Compound, Symmetry, Case, experimental value, Theory, Remark, Result
anti-CdCl2-type Cs2O, -, -, "formation enthalpy = -82.1 kcal/mol, or -1.19 eV/atom (298 K)", PBE, doubtful: it includes the strain energy of another functional's geometry, formation energy -0.99 eV per atom
CNSc2, P4/mmm, -, -, PBE, -, electronic density of states near the Fermi level (within about 0.4 eV) 0.441 states/eV per atom; G_VRH 111.0 GPa; isotropic Young's modulus in the Voigt–Reuss–Hill (VRH) scheme 274.3 GPa; enthalpy of mixing ΔH_mix from the Fm-3m end members ScN and ScC 32.1 meV atom⁻¹; Poisson's ratio (Hill) 0.236; polycrystalline longitudinal sound velocity 8.997 km/s
Ga5InN6, P3m1, "neutral point defect V(N) (site 1 of 6), vs. pure elements, 36 atoms/cell", -, PET-OMat-S (machine-learned potential), -, defect formation enthalpy ΔHf 2.44 eV
AsGa3Sb2, P3m1, "point defect S(Sb) (site 1 of 2), +3% (0001) biaxial strain ({111} of the parent cubic lattice), 1 out of 8 replaced", -, LDA, doubtful, electronic density of states near the Fermi level (within about 0.4 eV) 0.122 states/eV per atom
MoSTe, P-3m1, "point defect Se(Te), on 1 of 8 sublattice sites", -, PET-MAD-S 1.6+D3(BJ) (machine-learned potential), -, ΔE_sub -0.85 eV
Si2CGe, Cm, "As substituting for Ge (site 1 of 2), 25% As", -, PBE+D3(BJ), -, electronic density of states near the Fermi level (within about 0.4 eV) 0.147 states/eV per atom
AlAsGa3N3, P3m1, "neutral point defect Ga(As), 32-atom supercell", -, PBE+D3(BJ), -, electronic density of states near the Fermi level (within about 0.4 eV) 0.110 states/eV per atom
monoclinic NaNiO2, -, -, "ordered moment = 1 μB (monoclinic Jahn-Teller distorted layered structure, powder, for Ni, neutron diffraction)", PBE, -, largest local spin magnetic moment μ_spin 0.719 μ_B
SSeSn, P6_3mc, -, -, LDA, -, atomic volume 22.9 Å3/atom
Sc2PbSnO6, R3, "neutral Sc vacancy (site 2 of 2), 30-atom cell", -, rVV10, -, cell spin magnetic moment 0.911 μ_B; largest local spin magnetic moment μ_spin 0.193 μ_B
InS, R3m, "two-dimensional crystal, 1-layer", -, HSE06@PBE, -, CBM depth below vacuum 4.26 eV
YTlGe, Cmcm, "(010) surface, 20.7 Å film", -, PBEsol, -, computed energy gap 0.00 eV
CoSn2, I4/mcm, "(101) slab, thickness t = 8.2 Å", -, r²SCAN+rVV10, -, specific surface energy 1.01 J/m²
ullmannite-type PdSSb, P2_13, "(001) slab, thickness t = 12.5 Å", -, PET-OMat-S (machine-learned potential), -, specific surface energy 0.39 J/m²
ordered W0.5Mo0.5S2, Cm, "two-dimensional crystal, 2 ML", -, r²SCAN+D3(BJ), -, harmonic average of the effective mass of holes over crystal directions 0.989 m₀
NaLiSbNbO6, R3, "Mo substituting for Sb, 1 in 4", -, PBE, -, a-axis lattice constant 5.375 Å; cell parameter along the c axis 13.80 Å; average bond length at the dopant site (6 nearest neighbors) 1.981 Å; relative change in volume per atom 0.254 %